{"compound": "C14H16CuN8O10", "space_group": "P-1", "method": "HSE06", "calculated energy band gap [eV]": 3.7}
{"compound": "InZr4N2S", "space_group": "P-6m2", "method": "r²SCAN", "calculated energy band gap [eV]": 0.0}
{"compound": "TiPdPb", "space_group": "F-43m", "method": "HSE06", "calculated energy band gap [eV]": 0.6}
{"compound": "Na2SrOsO5", "space_group": "Immm", "method": "HSE06", "calculated energy band gap [eV]": 1.2}
{"compound": "Cs3Rb2UO6", "space_group": "C2/m", "method": "HSE06", "calculated energy band gap [eV]": 0.8}
{"compound": "Li5SnAs3", "space_group": "C2/c", "method": "HSE06", "calculated energy band gap [eV]": 0.0}
{"compound": "Mg3Rh3Bi", "space_group": "R-3m", "method": "r²SCAN", "calculated energy band gap [eV]": 0.0}
{"compound": "NaBrCl3", "space_group": "P1", "method": "HSE06", "calculated energy band gap [eV]": 3.3}
{"compound": "Sr2MgSi2O7 (distrontium magnesium disilicate)", "space_group": "P21/c", "method": "HSE06", "calculated energy band gap [eV]": 6.3, "expt.": "Sr2MgSi2O7 (P-421m): optical gap = 7.0 eV (roughly, between 10 K and room temperature, from the excitation spectra of Eu²⁺)"}
{"compound": "CaBe2As2", "space_group": "P-3m1", "method": "HSE06", "calculated energy band gap [eV]": 1.3}
{"compound": "eriochalcite (CuCl2·2H2O)", "method": "HSE06", "calculated energy band gap [eV]": 3.7}
{"compound": "dyscrasite (Ag3Sb)", "space_group": "Pmm2", "method": "HSE06", "calculated energy band gap [eV]": 0.0, "expt.": "Ag3Sb (phase not stated): band gap = 0 eV (metallic, no gap)"}